Calculated properties

## Li2MgHgN2 [R3m]
r2SCAN+rVV10 results
remark: doubtful: it includes the strain energy of another functional's geometry
formation energy: -0.3 eV per atom

## Ag3AsSe4 [P-43m]
sX-LDA results
density of states within about 0.2 eV of the Fermi level: 0.256 states/eV per atom

## Sr3InO [Pm-3m]
r2SCAN results
remark: without LO-TO splitting
highest zone-center phonon frequency: 228 cm⁻¹

## ScRu3B2 [P6/mmm]
r2SCAN+SOC results
density of states within about 0.2 eV of the Fermi level: 0.596 states/eV per atom

## Fe3Ge [Fm-3m], -2.4% uniaxial strain along [111]
r2SCAN+rVV10 results
net magnetic moment: 1.8 μB per atom
experiment: unstrained Fe3Ge (Fm-3m): saturation moment per atom = 1.323 μB (saturation magnetisation)

## Mg5S4Te [I-4]
PBEsol results
shear modulus (Hill average): 16.40 GPa
Young's modulus (Hill average): 44.54 GPa
elastic constant C11: 69.94 GPa
elastic constant C12: 40.62 GPa
elastic constant C13: 46.43 GPa
elastic constant C33: 64.39 GPa

## CaMg5As4 [P-3m1], -4.5% biaxial strain in the (10-10) plane
r2SCAN+rVV10 results
volume: 21 Å³ per atom

## ScGaAl2N4 [Cm], ε = -3% along [001], all other strain components zero
PBEsol results
energy relative to the unstrained cell: 10.05 meV/atom
uniaxial stress, positive in tension: -8.931 GPa

## AlB2-type hafnium diboride [P6/mmm]
LDA results
formation energy: -1.1 eV per atom
experiment: formation enthalpy = -336.1 kJ/mol (298 K)

## BSi2P [I-42d], at 4 GPa
PET-OMAD-S (machine-learned potential) results
volume: 15 Å³ per atom

## BS [P-3m1]
rev-vdW-DF2 results
calculated smallest direct gap: 3.186 eV

## Zr3S5Te [P3m1], external pressure of 6 GPa
r2SCAN+D3(BJ)-ATM results
density of states within about 0.2 eV of the Fermi level: 0.200 states/eV per atom

## NiSn [P6_3/mmc], using the PtSn cell parameters
SOGGA results
remark: without LO-TO splitting
highest zone-center phonon frequency: 156 cm⁻¹

## barium plumbate (BaPbO3) [R-3]
r2SCAN results
volume: 17 Å³ per atom
experiment: BaPbO3 (C2/m): volume = 15.47 Å³/atom (diffraction)

## Nb3CuAu2Zn6 [Cmmm], -3.6% uniaxial strain along [010]
r2SCAN results
lowest optical phonon at the zone centre (negative if imaginary): 43.04 cm⁻¹

## AgSbS3 [Cmcm]
r2SCAN results
highest zone-centre vibration of the computed cell: 483.0 cm⁻¹